DFT results

rhombohedral ordered Ge0.5Si2.5N4 (R-3m, no. 166), substitutional carbon on the nitrogen site (next to 4 Si), 12.5% C; PBE; a-axis length: 5.581 Å; c lattice constant: 13.99 Å; average distance from the impurity site to the 4 nearest atoms: 1.944 Å; relative change in volume per atom: 2.162 %
ThSiO4 (I41/amd); r2SCAN (remark: doubtful); effective mass of electrons: 1.49 m_0
zinc blende ZnS (F-43m); PET-OMat-S+D3(BJ) (machine-learned potential); cell volume per atom: 19.5 Å3/atom; vs experiment: volume = 19.09 Å³/atom (diffraction)
Ga2AlAsSb2 (Imm2), (100) surface, 4.3 Å film; HSE06@PBE; ionization potential (IP): 5.26 eV
(110) B2 RuSi surface, 12.5 Å film; PBE; workfunction: 4.95 eV
(11-20) hexagonal AlHfN2F surface (P-6m2, no. 187), 6.6 Å film; PBE; ⟨dNN⟩: 1.839 Å; z_max − z_min of the slab's atomic positions: 8.444 Å; closest atom–atom distance: 1.715 Å
NbZrCN (P4/mmm), (110) surface, 9.0 Å film; PET-OMat-S (machine-learned potential); γ_surf: 1.14 J/m^2
tetragonal Ba3HfPb2O9 (P4/mmm, no. 123); r2SCAN (remark: doubtful: the average over energy may be far from the value at the Fermi level itself, and can even change the other way); DOS near EF (about ±0.4 eV): 0.201 states/eV per atom
orthorhombic SrHfO3 (Imma, no. 74), substitutional barium on the strontium site, 1 in 6; PBE; a-axis length: 5.845 Å; unit cell dimension b: 8.216 Å; c lattice constant: 5.849 Å; average distance from the impurity site to the 5 nearest atoms: 2.773 Å; relative change in volume per atom: 1.022 %
trigonal VSe2 (P-3m1, no. 164), nanosheet, 1 layer; vdW-DF-cx (remark: not the ground state); DOS near EF (about ±0.2 eV): 0.522 states/eV per atom; spin polarisation near the Fermi level: -13.40 %; maximum local spin moment: 0.664 μB
trigonal TaWSSe3 (P3m1, no. 156), neutral oxygen in an interstitial position, 24-atom cell; r2SCAN (remark: doubtful: the average over energy may be far from the value at the Fermi level itself, and can even change the other way); DOS near EF (about ±0.4 eV): 0.202 states/eV per atom
rhombohedral Hf3Ge3N8 (R3, no. 146), substitutional carbon on the nitrogen site (next to 3 Ge), 1 in 16; HSE06@PBE; calculated largest energy gap near the Fermi level: 2.104 eV; calculated gap between the highest occupied and lowest unoccupied levels: 2.104 eV; net spin magnetisation per cell: 1 μB; maximum local spin moment: 0.258 μB
(11-20) trigonal InGaAlAs3 surface (P3m1, no. 156), 8.2 Å film; LAK; calculated smallest valence-to-conduction band gap at the same k-point: 1.804 eV
(001) tetragonal Mg4Sb2O surface (I4/mmm, no. 139), 21.6 Å film; r2SCAN; electron affinity (EA): 4.22 eV
(001) orthorhombic RuNi2Si6 surface (Immm, no. 71), 11.7 Å film; PBE; DOS near EF (about ±0.2 eV): 0.422 states/eV per atom
B1 KF; PBEsol; ΔEf: -2.72 eV/atom; vs experiment: formation enthalpy = -568.7 kJ/mol (298 K, thermochemical table)
WMo2, slab model of the (110) surface, about 9 Å thick, with Ta for the outermost Mo; PBEsol; DOS near EF (about ±0.2 eV): 0.752 states/eV per atom
Rh (Fm-3m), (311) surface, 11.4 Å film; PBE; DOS near EF (about ±0.2 eV): 1.562 states/eV per atom
cubic ZrNi2 (Fd-3m, no. 227), substitutional sodium on the zirconium site, 1 in 8; PBE; DOS near EF (about ±0.4 eV): 0.960 states/eV per atom
monoclinic Sn2GeCSi8 (Cm, no. 8); LAK (remark: doubtful: it includes the strain energy of another functional's geometry); ΔEf: 0.40 eV/atom
ordered MoSi0.5Ge0.5, slab model of the (100) surface, about 10 Å thick, with Nb for the outermost Mo; PBEsol; DOS near EF (about ±0.2 eV): 0.641 states/eV per atom
monoclinic Sc5InN6 (C2/m, no. 12); LDA (remark: doubtful: it includes the strain energy of another functional's geometry); ΔEf: -1.88 eV/atom
orthorhombic ScBiO2Se (Cmcm, no. 63); SevenNet-0 (machine-learned potential); cell volume per atom: 17.2 Å3/atom
(100) tetragonal ordered In0.5Al0.5P surface (P-4m2, no. 115), 10.0 Å film; r2SCAN; ionization potential (IP): 5.55 eV
ZnGeN2 (R-3m), (10-10) surface, 3.5 Å film; PBE; workfunction: 5.11 eV
hexagonal AuCuSn2 (P-6m2, no. 187), neutral vacancy on the gold sublattice, 32-atom cell; r2SCAN (remark: doubtful); DOS near EF (about ±0.4 eV): 0.304 states/eV per atom
cubic ordered GaSb0.25As0.75 (P-43m, no. 215); LDA; bulk modulus B0: 67 GPa
trigonal NbMoSe3Te (P3m1, no. 156); PBE+D3(BJ); DOS near EF (about ±0.4 eV): 0.474 states/eV per atom
(11-20) trigonal CoNi2Si6 surface (P-3m1, no. 164), 3.8 Å film; PBEsol; γ_surf: 1.64 J/m^2
(010) orthorhombic VW surface (Cmmm, no. 65), 6.6 Å film; PBE; workfunction: 4.82 eV
monoclinic As2Te3 (C2/m, no. 12), nanosheet, 2 layers; HSE06; calculated smallest valence-to-conduction band gap at the same k-point: 0.840 eV; vs experiment: bulk As2Te3 (monoclinic, C2/m): band gap = 1.0 eV (0 K)
(11-20) rhombohedral ScVC2 surface (R-3m, no. 166), 9.2 Å film; PBE; workfunction: 3.49 eV